| Crystal | Symmetry | System | Method | Remark | Result | experiment |
|---|---|---|---|---|---|---|
| BaGe2 | Fd-3m | - | r²SCAN, for the best-conducting or the mean polarisation | - | energy of the lowest plasmon for the best-conducting or the mean polarisation 12.34 eV | - |
| Bi₄Re₂O₁₃ | Pc | - | r²SCAN+rVV10 | without LO-TO splitting | top optical phonon 1000 cm-1 | - |
| Co3AlO6 | C2/m | - | HSE | - | theoretical least direct gap 3.90 eV | - |
| LiSeH | P41 | - | r²SCAN+rVV10 | - | volume 17.8 Å³/atom | - |
| Li3ZnSbO5 | Cm | - | HSE | - | theoretical least direct gap 4.63 eV | - |
| LiGaAl | Cmmm | - | PBEsol with the coupling to phonons | - | Sommerfeld coefficient γ 3.21 mJ/(mol K²) | - |
| TbScTa2O8 | P2 | - | r²SCAN | 4f moments left out | net moment 0.00 μB/atom | - |
| CsNi₂CoO₆ | P3̄1m | temperature: 300 | Boltzmann equation in PET-MAD, on a structure that the potential relaxed and DFT didn't | - | mean lattice thermal conductivity at 300 K by the Boltzmann equation in a learned potential 37.46 W/(m K); lattice thermal conductivity in its best direction at 300 K by the Boltzmann equation in a learned potential 55.30 W/(m K); lattice thermal conductivity in its worst direction at 300 K by the Boltzmann equation in a learned potential 1.79 W/(m K); ratio of the best direction's lattice thermal conductivity to the worst's at 300 K by the Boltzmann equation in a learned potential 30.95; mean lattice thermal conductivity with one isotope of each element at 300 K by the Boltzmann equation in a learned potential 40.90 W/(m K); mean width of the phonons, as a share of their frequency, at 300 K by the Boltzmann equation in a learned potential 0.8 % | - |
| Pd₅ZnSe | P4/mmm | - | r²SCAN+rVV10, from the Fermi surface | - | mean plasma frequency 2.98 eV | - |
| CsSb₂ | C2/m | - | r²SCAN+rVV10 | - | net moment 0.00 μB/atom | - |
| LiPdH₂ | P4/mmm | - | r²SCAN | - | density 5.41 g/cm³; cohesive energy 2.97 eV/atom; states at Fermi level 0.108 per eV per atom | - |
| LiGeCl₃ | P6₃ | - | r²SCAN | - | density 2.51 g/cm³; energy above competing phases 40 meV/atom; cohesive energy 3.21 eV/atom | - |
| Re3Ir | P63/mmc | - | r²SCAN | - | volume 14.5 Å³/atom | - |
| TiAl₃C | P4/mmm | - | r²SCAN | - | energy of formation -0.22 eV/atom | - |
| LiNbO3-type MgTiO₃ | - | temperature: 300 | r²SCAN | - | lattice thermal conductivity in its best direction at 300 K by the Boltzmann equation in r2SCAN 12.68 W/(m K); lattice thermal conductivity in its worst direction at 300 K by the Boltzmann equation in r2SCAN 12.29 W/(m K); ratio of the best direction's lattice thermal conductivity to the worst's at 300 K by the Boltzmann equation in r2SCAN 1.03; mean lattice thermal conductivity with one isotope of each element at 300 K by the Boltzmann equation in r2SCAN 12.71 W/(m K); mean width of the phonons, as a share of their frequency, at 300 K by the Boltzmann equation in r2SCAN 1.3 %; share of the lattice thermal conductivity that is tunnelling between modes at 300 K by the Boltzmann equation in r2SCAN 4 % | - |
| CsXeF₇ | P2₁3 | - | r²SCAN, for one domain at 0 K | - | size of the longitudinal piezoelectric coefficient d along c 0.0 pC/N | - |
| KLa₅Ti₅O₁₈ | R3 | (112̄0) surface | r²SCAN | - | surface energy 1.21 J/m2 | - |
| Bi4O7 | Pnma | start: r²SCAN | GW (G0W0 from r²SCAN) | - | theoretical band gap 1.79 eV | Bi4O7 (P-1): band gap = 1.89 eV (optical gap quoted from earlier work) |
| KCrHfS₄ | P2/m | - | r²SCAN | - | holes' distance to the next band at their edge 0.20 eV; electrons' least distance to the next band, among the states near their edge 0.04 eV; holes' least distance to the next band, among the states near their edge 0.15 eV | - |
| BiGa₂Se₄ | P4/nnc | - | r²SCAN+rVV10 | - | static permittivity 16.1 | - |
| Zr5Pb3Ge | P63/mcm | - | PBEsol, Reuss's bound at 300 K | - | Reuss bulk modulus at 300 K by PBEsol 107.9 GPa | - |
| TiNbAl₂ | P4/mmm | - | r²SCAN | - | spin polarisation of the current, negative for the minority spin 0.0 %; lowest plasma frequency of any direction 5.10 eV; highest plasma frequency of any direction 5.56 eV; resistivity times mean free path 10.5 10⁻¹⁶ Ω m²; resistivity times mean free path, along the best axis 9.3 10⁻¹⁶ Ω m²; resistivity times mean free path, along the worst axis 11.2 10⁻¹⁶ Ω m² | - |
| LaNbO₄ | I4₁/a | - | r²SCAN | - | theoretical least direct gap 4.76 eV | LaNbO4 (monoclinic fergusonite, C2/c): band gap = 4.35 eV (powder, UV-vis diffuse reflectance) |
| Bi₂ICl | C2/m | - | r²SCAN+rVV10 | - | energy of formation -0.56 eV/atom | - |
| TaMnFeRu | F-43m | - | r²SCAN | - | density 11.58 g/cm³; cohesive energy 5.69 eV/atom; states at Fermi level 0.90 per eV per atom | - |
| CeIrGa₂ | Cmcm | - | r²SCAN | the magnetic order is undecided | largest atomic moment 0.60 μB; magnetisation 0.00 T; size of the spin polarisation at Fermi level 0.0 %; lead of parallel spins over the best other order -3.2 meV per magnetic atom | - |
| Sr₂H₂IBr | P4/nmm | - | r²SCAN+rVV10 | - | density 4.48 g/cm³; energy above competing phases 1 meV/atom; cohesive energy 3.43 eV/atom | - |
| rock-salt HgTe | Fm-3m | - | r²SCAN+rVV10 | - | least plasma energy over polarisations 6.38 eV; share of sunlight that a flat surface absorbs 38 %; plasmonic quality −ε1/ε2 at 800 nm 0.00 | - |
| MgCoSi | P4/nmm | - | r²SCAN | - | volume 14.4 Å³/atom | - |
| RbPt₂B | P4/mmm | wavelength: 633, thickness: 10 | PBEsol, for the best-conducting or the mean polarisation | - | energy of the lowest plasmon for the best-conducting or the mean polarisation 5.78 eV | - |
| CsVTeO₆ | P4₁ | - | r²SCAN | - | volume 14.2 Å³/atom | - |
| LiMgAlO3 | C2/m | - | a calculation of effective masses (r²SCAN on HSE06's structure, without spin-orbit coupling) | - | mean hole mass 2.29 mₑ; density-of-states mass of the electrons 0.45 mₑ; electron mass in the lightest direction 0.44 mₑ; electron mass in the heaviest direction 0.49 mₑ; electrons' distance to the next band at their edge 2.40 eV; density-of-states mass of the holes 8.07 mₑ | - |